Benchmark for Sr2CuScO3Se (P4/nmm)

Band gap: calculated: r²SCAN 2.03 eV; HSE06 2.78 eV | lab: 2.95 eV (powder, diffuse reflectance)